Computed values

Task: estimate the HSE06@PBE result for orthorhombic Al₃Ga₃P₄As₂ [No. 25].
Answer: calculated smallest direct gap 2.202 eV

Task: estimate the HSE06@PBE result for trigonal Mg₄GeSiO₈ [No. 156] (+0.8% uniaxial strain along [0001]).
Answer: calculated smallest direct gap 5.854 eV

When LiGaS2 (Pna21) is measured, the optical gap is 4.02 eV (at 80 K, from a Tauc plot of absorption, on a single crystal).
Task: estimate the HSE06@PBE result for monoclinic LiGaS₂ (lithium gallium disulfide) [No. 4] (+3.6% uniaxial strain along [100], other dimensions held).
Answer: calculated smallest direct gap 3.314 eV

Q: What does r2SCAN+rVV10 give for Sc2InAl3Mg3O12 [Cm]?
A: The calculated smallest direct gap is 4.393 eV.